Crystal & Space group & Case & experiment & Method & Remark & Result \\
\hline
Ge2SSe & P21/m & +1.5% uniaxial strain along [010], other dimensions held & - & rev-vdW-DF2 & - & harmonic mean of the directional hole effective masses 0.534 m₀; strain energy E$_{s}$ 1.227 meV/atom; applied uniaxial stress (σ > 0 for tension) 1.304 GPa \\
Ruddlesden-Popper Sr$_{2}$MnO$_{4}$ & - & +2% [110] uniaxial strain & - & PBEsol & - & magnetic moment per atom 0.00 μB per atom \\
indium gallium aluminum arsenide (InGa$_{2}$AlAs$_{4}$) & Cm, no. 8 & - & - & WC & doubtful: it includes the strain energy of another functional's geometry & formation enthalpy -0.31 eV per atom \\
Mg2Cd3Sn3O8 & P4mm & - & - & PBE+D3(BJ) & - & a-axis lattice constant 4.031 angstrom; c-axis length 15.86 angstrom; mass per unit volume 5.606 g/cm³; ⟨d$_{NN}$⟩ 2.162 angstrom \\
scandium tantalate (ScTaO$_{4}$) & Cmmm, no. 65 & -0.8% biaxial strain parallel to (001) & - & LDA & - & calculated E$_{g}$ 2.43 eV \\
Al4Ga3N5As2 & R3m & - & - & PW91 & - & volume 14.0 Å³ per atom \\
Ag$_{2}$Nb$_{3}$S$_{6}$Te & Amm2, no. 38 & +1.5% biaxial strain parallel to (001) & - & PBEsol & - & near-Fermi-level density of states (DOS, window half-width ≈ 0.4 eV) 0.382 states/eV per atom; strain energy E$_{s}$ 5.161 meV/atom; average of the two in-plane principal stresses (tension taken as positive) 3.043 GPa \\
lead strontium tin oxide (PbSrSn$_{2}$O$_{6}$) & Pmm2, no. 25 & - & - & MACE-MPA-0+D3(BJ) (machine-learned potential) & - & volume 13.8 Å³ per atom \\
La2PbZrO6 & R-3 & - & - & r2SCAN0 & - & calculated direct gap E$_{g}$,dir 4.621 eV \\
rock-salt scandium nitride & - & - & smallest direct gap = 2.1 eV (rock-salt) & B3LYP & - & calculated direct gap E$_{g}$,dir 2.423 eV \\
Ge$_{3}$C & P3m1, no. 156 & -0.8% [11$\bar{2}$0] uniaxial strain & - & PBEsol & - & average transverse strain 0.228 % \\
MgNb2O6 & Cmmm & - & MgNb2O6 (Pbcn): formation enthalpy = -2576 kJ/mol (powder, DSC heat of reaction of MgO with Nb2O5) & PBEsol & - & formation enthalpy -2.79 eV per atom \\